Calculated properties

PW91 predicts that Li2TaSbO6 in R-3 (remark: doubtful: it includes the strain energy of another functional's geometry) has a formation energy per atom of -2.20 eV/atom.
optB88-vdW predicts that NbP in I41md has a bulk modulus B0 of 183 GPa. Measurements on NbP (I41md) find a bulk modulus of 207 GPa (synchrotron XRD in a diamond anvil cell).
DFT (PBE) gives ZnSnO3 in P2/c (under biaxial strain of -3% in the (001) plane) a computed energy gap of 0.00 eV. Measurements on ZnSnO3 (phase not stated) find a band gap of 3.5 eV (1e+20 carriers per cm³).
r2SCAN meta-GGA predicts that Ta2Nb3C2N3 in Amm2 (under biaxial strain of +1.2% in the (001) plane) has a DOS within ~0.2 eV of EF of 0.493 states/eV per atom, a strain energy of 6.835 meV/atom and a half-trace of the in-plane stress tensor (compression negative) of 8.238 GPa.
MACE-MPA-0 (machine-learned potential) gives Ti4CN3 in Pmmm (at p = 12 GPa) an atomic volume of 9.3 Å³/atom.
r2SCAN meta-GGA gives PdSe in P63/mmc (+2% uniaxial strain along [0001], other dimensions held) an average nearest-neighbor distance of 2.661 angstrom, a shortest Pd nearest-neighbour distance of 2.661 angstrom and a longest Pd–X distance (X = first-shell neighbor) of 2.954 angstrom.
DFT-LDA predicts that β-GaSe (under biaxial strain of -1.5% in the (0001) plane) has a computed min. direct gap of 0.946 eV. Measurements on unstrained GaSe (P63/mmc) find a smallest direct gap of 1.97 eV (powder, diffuse reflectance).
HSE06@PBE predicts that Mo4SSe7 in Pm (-0.75% biaxial strain in the (001) plane) has a computed energy gap of 1.29 eV.
RPBE predicts that a sheet of PtSe2 has an electron affinity of 4.27 eV.
r2SCAN+rVV10 gives a sheet of TaNbSe2S2I4 an electron affinity of 3.70 eV.
PBEsol+U gives CdZnF4 in Cmmm a computed energy gap of 2.90 eV.
WC predicts that MnHfSi in P63/mmc (at the lattice parameters of BeHfSi) has a DOS within ~0.2 eV of EF of 0.880 states/eV per atom and a maximum local spin moment of 0.000 Bohr magnetons.
WC gives Y2ScAlO6 in P-6m2 (at 9 GPa) a computed min. direct gap of 3.123 eV.
DFT-LDA gives a sheet of HfZrSe4 (uniaxial Δa/a0 = +2%, with a the shortest lattice vector) (remark: doubtful: the gap is so narrow that the bands may be inverted) an electron effective mass of 0.28 m0.
DFT (PBE) predicts that Mg2SSe in P-4m2 (under biaxial strain of +1% in the (001) plane) has an atomic volume of 25.7 Å³/atom.
rev-vdW-DF2 gives ZnSnO2 in Pm a computed energy gap of 0.78 eV.